Calculated properties

[HSE06] LuAl2Si2 in P-3m1: atomic volume = 19 Å³/atom
[PBEsol] ordered Mg0.75Cd0.25O in P-6m2: atomic volume = 12 Å³/atom
[PET-OMat-S+D3(BJ) (machine-learned potential)] Mg2Cd3Te5 in R3m: atomic volume = 34 Å³/atom
[SevenNet-0 (machine-learned potential)] NaCl-type indium(III) arsenide: atomic volume = 24 Å³/atom [observed: InAs (F-43m): volume 27.79 Å³/atom (diffraction)]
[HSEsol] ordered Ti2BiSb2.5As0.5 in Amm2, under biaxial strain of -2.4% in the (010) plane: atomic volume = 20 Å³/atom
[PBEsol] LaAg3AuIn intermetallic in R3m: atomic volume = 20 Å³/atom
[PBEsol] InAl2P2Sb in I-4m2: atomic volume = 25 Å³/atom
[HSE06] ScAuAg2 intermetallic in I4/mmm: atomic volume = 18 Å³/atom
[r2SCAN+SOC] Y6BiO12 in R-3: atomic volume = 14 Å³/atom
[PET-OMat-S (machine-learned potential)] Al2In6N5As3 in Cm: atomic volume = 18 Å³/atom
[PET-MAD-S 1.6 (machine-learned potential)] ordered Ba0.25Ca0.75Ge2 in R32: atomic volume = 25 Å³/atom
[HSE06] HfAg2Cs2Se3S in P1: atomic volume = 32 Å³/atom
[r2SCAN+D3(BJ)-ATM] Y6Zn3AlGa2 intermetallic in Immm, [001] axis strained uniaxially by +3.6%: atomic volume = 23 Å³/atom
[PBEsol] L10 IrNb, under biaxial strain of -0.8% in the (110) plane: atomic volume = 15 Å³/atom [observed: unstrained IrNb (P4/mmm): volume 15.65 Å³/atom (diffraction)]
[PBEsol] Rb4AuBr3 in Cmmm: atomic volume = 40 Å³/atom
[vdW-DF3-opt1] MgZn3S2SeTe in Pm: atomic volume = 23 Å³/atom
[r2SCAN+D3(BJ)] HfZr2S2Se4 in P3m1, -1.5% biaxial strain in the (0001) plane: atomic volume = 24 Å³/atom
[PET-OMAD-S (machine-learned potential)] Al2GaB2N5 in Imm2, P = 2 GPa: atomic volume = 9 Å³/atom
[MACE-MPA-0 (machine-learned potential)] ordered Cd0.5Mg0.5S in R3m: atomic volume = 25 Å³/atom
[vdW-DF3-opt2] CuPt-ordered GaAlAs2 in R3m: atomic volume = 23 Å³/atom
[PBEsol] RaCd2Bi2 intermetallic in P-3m1: atomic volume = 35 Å³/atom
[PBEsol] ordered PbZnS1.5Se0.5 in P3m1: atomic volume = 26 Å³/atom
[AM05] LaAgZnAl2 intermetallic in Imm2: atomic volume = 20 Å³/atom
[r2SCAN0] ordered Sc0.625Ga0.375N in R-3m: atomic volume = 10 Å³/atom